Al2 S1 Se1 (Cm) by r2SCAN0 -> calculated direct gap Eg,dir 4.058 eV
intermetallic Mo6RhCu (Pm-3) by HSE06 (remark: doubtful: it includes the strain energy of another functional's geometry) -> ΔHf 0.15 eV per atom
Al3 As2 Ga1 P2 (Amm2), at 4 GPa by PBEsol -> average volume per atom 20.6 Å3/atom
MgInAlSe4 (I-4) by DD-RSH-CAM -> calculated direct gap Eg,dir 3.390 eV
S1 Te1 V1 (R-3m) by HSE06+D3(BJ) (remark: doubtful) -> net magnetic moment μ 0.56 μB per atom
Al4 Ba2 Ca2 Ga3 In1 (I4mm) by r2SCAN -> bulk elastic modulus 34 GPa
Nb2VMn3 (P4/mmm), +1% biaxial strain in the (110) plane by MACE-MPA-0 (machine-learned potential) -> minimum optical phonon frequency ω_min at the Γ point (imaginary modes negative) 87.50 1/cm
NiAuSn (I4/mmm) by PBEsol -> minimum optical phonon frequency ω_min at the Γ point (imaginary modes negative) 64.34 1/cm
half-Heusler TaIrGe, +2% biaxial strain in the (110) plane by PBEsol (remark: without LO-TO splitting) -> highest optical phonon frequency at Γ 207 1/cm
CrB-type VB (Cmcm), +2.4% biaxial strain in the (100) plane by r2SCAN -> average volume per atom 9.3 Å3/atom [experimental value: unstrained VB (Cmcm): volume = 9.16 Å³/atom (295 K, diffraction)]
Nb3CoMo4 (P4/mmm) by PBEsol -> average volume per atom 15.5 Å3/atom
intermetallic VPd5 (Cmmm) by PBEsol -> net magnetic moment μ 0.09 μB per atom
intermetallic Hf2MnRu (Fm-3m), on the lattice of Ta2MnRu by LDA -> net magnetic moment μ 0.00 μB per atom
Cu2 Sb1 Te1 (P-6m2) by HSE06 -> D(E) averaged from about 0.2 eV below to about 0.2 eV above EF 0.418 states/eV per atom
β-Al2TiO5, -0.75% biaxial strain in the (100) plane by HSE06 -> calculated direct gap Eg,dir 4.992 eV
BiSb3S4F4 (Pm) by r2SCAN+D3(BJ) -> ω_max(Γ) of the simulation cell 353.9 1/cm
intermetallic Ta2Co (I4/mcm), -2% biaxial strain in the (110) plane by PBEsol -> minimum optical phonon frequency ω_min at the Γ point (imaginary modes negative) 96.92 1/cm
intermetallic Ta2VMo (Fm-3m) by BLYP -> elastic stiffness constant C44 39.12 GPa, isotropic Poisson ratio (VRH) 0.386, polycrystalline P-wave velocity 4.625 km/s, transverse wave speed cT in a polycrystalline solid 1.995 km/s, Debye characteristic temperature from elastic data 261.0 K
NaAlSi (sodium aluminum silicide) (P-6m2) by optB88-vdW -> average volume per atom 24.1 Å3/atom [experimental value: NaAlSi (P4/nmm): volume = 21.03 Å³/atom (diffraction)]
Pt2Ge (platinum germanide) (P63/mmc) by r2SCAN+rVV10 -> average volume per atom 15.5 Å3/atom
CaGaP (calcium gallium phosphide) (P4/nmm) by PBEsol -> ΔHf -0.72 eV per atom
Gd3GaO (gadolinium gallium oxide) (Pm-3m), -3.6% uniaxial strain along [001] by HSE12s (remark: not the ground state) -> net magnetic moment μ 4.53 μB per atom
CaRhNiSi2 (calcium rhodium nickel silicide) (I-4m2), -1.2% uniaxial strain along [110] by SevenNet-l3i5 (machine-learned potential) -> average volume per atom 16.2 Å3/atom
Lu1 O6 Sb1 Sr2 (C2/m), on the lattice of Sr2LuBiO6 by HSE06+BSE (remark: doubtful) -> binding energy E_bind of the lowest momentum-direct exciton 0.637 eV, n at 589 nm including e–h interaction 2.002
ZnCd5Se6 (zinc cadmium selenide) (P31m) by LDA (VWN) (remark: doubtful: it includes the strain energy of another functional's geometry) -> E_mix (ref. CdSe and ZnSe, both P63mc) 3.434 meV atom⁻¹
InGa3Al4P8 (indium gallium aluminum phosphide) (R3m) by LDA -> calculated energy band gap 1.05 eV
Sn3Ge4C (P3m1), +2% uniaxial strain along [0001] by revTPSS (remark: doubtful) -> D(E) averaged from about 0.2 eV below to about 0.2 eV above EF 0.153 states/eV per atom
HfTi2Ag2NiAl3 (Amm2) by r2SCAN+rVV10 -> ΔHf -0.29 eV per atom
CdPb3S4 (cadmium lead sulfide) (R3m), at 0.5 GPa by HSE06 -> average volume per atom 31.9 Å3/atom
chalcopyrite CdSnAs2 (I-42d), +1% uniaxial strain along [110] by r2SCAN -> a 6.174 Å, unit cell dimension c 11.96 Å, density ρ 5.552 g/cm^3, average distance from each atom to its closest neighbor 2.634 Å, shortest As–neighbor distance in the first coordination shell 2.625 Å, longest As bond length in the first coordination shell 2.667 Å [experimental value: unstrained CdSnAs2 (chalcopyrite, I-42d): a = 6.094, c = 11.918 Å (x-ray diffraction), density = 5.71 g/cm³ (298 K)]
SnGe3S4 (P3m1) by rVV10 -> minimum optical phonon frequency ω_min at the Γ point (imaginary modes negative) 64.76 1/cm
intermetallic HfPdNiGa (F-43m) by MACE-MPA-0 (machine-learned potential) (remark: without LO-TO splitting) -> highest optical phonon frequency at Γ 167 1/cm